Calculations on RhIrO4 (Pmn21) (+0.75% uniaxial strain along [100]) with DFT-PBEsol yield an electronic DOS in a window of about ±0.4 eV centered on the Fermi energy of 0.510 states/eV per atom, a strain energy per atom of 0.827 meV per atom and a tension-positive uniaxial stress of 3.535 GPa.
Calculations on ordered Sc0.5Ga0.5N (P4/mmm) (+1.5% biaxial strain in the (001) plane) with DFT-PBE yield a cell volume per atom of 11 A^3/atom.
With DFT-PBEsol, we obtain for copper iron selenide (P-42m) (remark: not the ground state) a crystal density of 6.244 g/cm3, a ⟨dNN⟩ of 2.350 angstrom, a lattice constant a of 5.227 angstrom, a c-axis length of 5.399 angstrom and a shortest interatomic distance involving Cu of 2.393 angstrom. When CuFeSe2 (eskebornite, Pm-3m) is measured, the density is 5.44 g/cm³ (calculated from X-ray cell).
Calculations on Sn2CGe (P3m1) with DFT-PBEsol yield an electronic DOS in a window of about ±0.2 eV centered on the Fermi energy of 0.365 states/eV per atom.
Calculations on Ga7Te10 (R32) (-2.4% uniaxial strain along [1-100]) with DFT-r2SCAN yield a calculated band-gap energy of 1.1 eV.
Calculations on AuSiAs (F-43m) (on the lattice of NiSiAs) with DFT-PBEsol (remark: doubtful) yield an electronic DOS in a window of about ±0.2 eV centered on the Fermi energy of 0.132 states/eV per atom.
Calculations on wurtzite boron phosphide (P63mc) (-1% biaxial strain in the (0001) plane) with GFN1-xTB (tight binding) yield a conduction-band effective mass of 0.54 m₀. Experiment gives unstrained BP (zincblende, F-43m) an electron mass of 0.67 m_e (300 K).
With MACE-MPA-0 (machine-learned potential), we obtain for GeSi2 (I-4m2) (-0.5% biaxial strain in the (001) plane) (remark: without LO-TO splitting) a highest optical phonon frequency at Γ of 396 1/cm.
Calculations on Li2HfCoP2 (P-4m2) with DFT-PBE yield a crystal density of 5.331 g/cm3, a ⟨dNN⟩ of 2.531 angstrom, a lattice constant a of 3.864 angstrom, a c-axis length of 6.536 angstrom and an average Hf-site bond length (4 nearest neighbors) of 2.509 angstrom.
With DFT-PBEsol, we obtain for BaSrMg4Bi4 (P-3m1) (-1.2% uniaxial strain along [1-100]) a conduction-band effective mass of 0.03 m₀.
With DFT-r2SCAN, we obtain for PtCrO2 (R-3m) (remark: not the ground state) a maximum site-projected spin moment of 2.884 μB.
With DFT-r2SCAN, we obtain for ordered Ge0.5Sn0.5O (P4/nmm) (remark: doubtful: it includes the strain energy of another functional's geometry) an E_form of -1.2 eV/atom.
Calculations on HgZn4As3 (P4/mmm) with DFT-PBEsol yield a crystal density of 7.071 g/cm3, a ⟨dNN⟩ of 2.615 angstrom, a lattice constant a of 4.006 angstrom, a c-axis length of 10.05 angstrom and an average Hg-site bond length (20 nearest neighbors) of 3.711 angstrom.
With DFT-PBEsol, we obtain for Zn3In2O6 (R3m) an E_form of -1.5 eV/atom.
Calculations on WCoNi2 (F-43m) (on the lattice of FeCoNi2) with DFT-PBE yield an electronic DOS in a window of about ±0.2 eV centered on the Fermi energy of 1.026 states/eV per atom, an average Fermi velocity of 2.144 10⁵ m/s and a maximum site-projected spin moment of 0.000 μB.
With DFT-PBE, we obtain for ordered Sn0.5Si0.5O2 (P-6m2) (remark: doubtful) a directionally averaged hole effective mass (harmonic mean) of 5.079 m₀.
Calculations on europium digermanide (P6/mmm) (+3% biaxial strain in the (0001) plane) with PET-OMat-S (machine-learned potential) yield a cell volume per atom of 25 A^3/atom.
Calculations on titanium orthosilicate (Cmmm) (+1% uniaxial strain along [001]) with DFT-PBEsol yield a cell volume per atom of 9 A^3/atom.
With DFT-PBEsol, we obtain for Mg3Zn3W2N8 (Pm) (-1.5% biaxial strain in the (001) plane) (remark: doubtful) a directionally averaged hole effective mass (harmonic mean) of 1.401 m₀.
With WC, we obtain for GeBiSbSe4 (I-4m2) a calculated band-gap energy of 0.0 eV.
Calculations on Ge7SeTe6 (R3) (-1.2% biaxial strain in the (0001) plane) with DFT-r2SCAN yield a calculated band-gap energy of 0.5 eV.
Calculations on Ga3ScO6 (R32) with DFT-PBE yield a cell volume per atom of 11 A^3/atom.
Calculations on EuLi2Ag3 (Cmmm) with LDA (VWN) yield a maximum site-projected spin moment of 6.762 μB.
With MS2, we obtain for beta-Si3N4 (P63/m) (remark: doubtful: it includes the strain energy of another functional's geometry) an E_form of -1.1 eV/atom. Experimentally, it has a formation enthalpy of -828 kJ/mol (powder, 298.15 K, fluorine combustion calorimetry).